Computed values

HfMoCN (P3), neutral molybdenum antisite on the hafnium site (3-fold site), 36-atom supercell; PBEsol; D(E) averaged from about 0.4 eV below to about 0.4 eV above E_F 0.285 states/eV per atom
C15 HfFe₂; PBEsol; D(E) averaged from about 0.4 eV below to about 0.4 eV above E_F 0.751 states/eV per atom; spin polarization near the Fermi level -7.16 %; maximum site-projected spin moment 1.864 μ_B
SnPtSe4 (P-3m1); PBE+D3(BJ) (remark: doubtful: it relaxed to a cell whose proportions differ from the given one's by over 8%); D(E) averaged from about 0.4 eV below to about 0.4 eV above E_F 0.213 states/eV per atom
Fe₂CoNi intermetallic (P4/mmm), nickel-site lithium, x_Li = 12.5%; LDA; D(E) averaged from about 0.4 eV below to about 0.4 eV above E_F 1.181 states/eV per atom; spin polarization near the Fermi level -53.92 %; total spin moment per cell 58.37 μ_B; maximum site-projected spin moment 2.525 μ_B
Al₄PN₂As (Amm2); PBE; D(E) averaged from about 0.4 eV below to about 0.4 eV above E_F 0.125 states/eV per atom; enthalpy of mixing ΔH_mix from the Amm2 end members Al₄P₃As and Al₄N₃As 76.84 meV per atom
Cd3Ag3In2 (Fmmm); PBEsol; D(E) averaged from about 0.4 eV below to about 0.4 eV above E_F 0.318 states/eV per atom; enthalpy of mixing ΔH_mix from the Pm3̄m end members Ag₃In and Cd₃In 12.37 meV per atom
BaHfGe₂Cl (Cc); PBE; D(E) averaged from about 0.4 eV below to about 0.4 eV above E_F 0.389 states/eV per atom
tantalum tungsten sulfide (TaWS₄) (P6̄m2), neutral sulfur vacancy (next to 3 W), 24-atom supercell; LDA; D(E) averaged from about 0.4 eV below to about 0.4 eV above E_F 0.393 states/eV per atom
Co (Fm3̄m); r2SCAN; D(E) averaged from about 0.4 eV below to about 0.4 eV above E_F 0.740 states/eV per atom; spin polarization near the Fermi level -65.41 %; maximum site-projected spin moment 1.944 μ_B [measured: Co (cubic close-packed (fcc), nanocrystalline, Fm-3m): ordered moment = 1.8 μB (film, 21.6 nm, for Co, 300 K, SQUID magnetometry)]
Co₃NiSiGe (Pm); r2SCAN; D(E) averaged from about 0.4 eV below to about 0.4 eV above E_F 0.560 states/eV per atom; spin polarization near the Fermi level -29.95 %; maximum site-projected spin moment 1.197 μ_B; enthalpy of mixing ΔH_mix from the Pm end members Co₃NiGe₂ and Co₃NiSi₂ 7.950 meV per atom
Si₂CGe (P3m1); PBEsol; D(E) averaged from about 0.4 eV below to about 0.4 eV above E_F 0.242 states/eV per atom
ordered Sn₀.₅Ge₀.₅ (Pmma), neutral tin antisite on the germanium site, 32-atom supercell; RPBE+D3; D(E) averaged from about 0.4 eV below to about 0.4 eV above E_F 0.097 states/eV per atom